Computed values

W2Mo [Cmme], biaxially strained by +2.4% in the (001) plane; DFT-r2SCAN; volume 16.3 Å³/atom
ordered ZnS0.875Se0.125 [P3m1]; MACE-MPA-0 (machine-learned potential); volume 20.6 Å³/atom
ordered Hf0.375Zr0.625N [P3m1]; DFT (LDA); volume 11.4 Å³/atom
lanthanum vanadium trioxide [Pm-3m]; AM05; volume 11.4 Å³/atom; vs observed: volume 11.96 Å³/atom (diffraction)
YScIn2N4 [R-3m], -4.5% [11-20] uniaxial strain; MACE-MPA-0 (machine-learned potential); volume 12.8 Å³/atom
Ba4HfSnTi2O12 [Amm2]; DFT-PBEsol; volume 13.6 Å³/atom
manganese disulphide [Pa-3]; AM05; volume 13.5 Å³/atom
HfSnS4 [P-3m1]; DFT (LDA); volume 21.2 Å³/atom
Ti3GeO8 [Cmmm], biaxially strained by +1.2% in the (010) plane; DFT-PBE; volume 10.7 Å³/atom
MnIrNiIn [F-43m]; PET-OMat-S (machine-learned potential); volume 15.0 Å³/atom
IrNiSi2 [Pmn21], biaxially strained by +1.5% in the (001) plane; PET-OMAD-S (machine-learned potential); volume 13.3 Å³/atom
h-scandium(III) nitride; DFT (LDA); volume 12.9 Å³/atom; vs observed: ScN (Fm-3m): volume 11.46 Å³/atom (diffraction)
In4AsN3 [P-43m], -0.75% [001] uniaxial strain; DFT (LDA); volume 17.9 Å³/atom
InGaAlN3 [Cm], biaxially strained by +1.2% in the (010) plane; PET-OMat-S (machine-learned potential); volume 12.9 Å³/atom
Au2AlSn [P-6m2], -0.75% [0001] uniaxial strain; DFT-PBEsol; volume 20.2 Å³/atom
TiMoRu2Si2 [Pmc21]; DFT-PBEsol; volume 13.9 Å³/atom
CaZnO2 [P3m1], -2% biaxial strain in the (0001) plane; PET-OMat-S (machine-learned potential); volume 11.7 Å³/atom
TiNbSi4 [Amm2]; DFT-r2SCAN; volume 14.5 Å³/atom
LiAlPF [P63mc]; DFT-PBEsol; volume 13.3 Å³/atom
VTaCSi [R3m], +2% [0001] uniaxial strain; DFT-PBE; volume 13.1 Å³/atom
InAlS3 [R3c], biaxially strained by -2% in the (0001) plane; DFT-PBEsol; volume 18.8 Å³/atom
Sr3HfZr2O9 [Cmmm]; DFT-PBEsol; volume 14.0 Å³/atom
Eu2Sr3Sn2As6 [Pbam]; PBE+U; volume 29.4 Å³/atom
cubic perovskite CsCdF3 [Pm-3m]; DFT (LDA); volume 17.0 Å³/atom
InGaNAs [R3m], +1.5% uniaxial strain along [11-20]; DFT-PBEsol; volume 18.8 Å³/atom
BaCa3 [Fm-3m]; MACE-MPA-0 (machine-learned potential); volume 46.4 Å³/atom
Nb2AsP [Imm2], +2% biaxial strain in the (100) plane; MACE-MPA-0 (machine-learned potential); volume 16.9 Å³/atom
P-aurous bromide, biaxially strained by +2.4% in the (001) plane; PBE+D3; volume 26.6 Å³/atom; vs observed: unstrained AuBr (P42/ncm): volume 28.02 Å³/atom (diffraction)
Ta4SnSe10 [R3m], -1.2% biaxial strain in the (0001) plane; PBE+D3(BJ); volume 21.5 Å³/atom
CsCl-type RuSi [Pm-3m]; RPBE; volume 12.8 Å³/atom
LaMnZn2 [P4/mmm], -2.25% biaxial strain in the (001) plane; SevenNet-l3i5 (machine-learned potential); volume 18.8 Å³/atom
LaYLu2O6 [Pm], -2% uniaxial strain along [100]; DFT-r2SCAN; volume 13.8 Å³/atom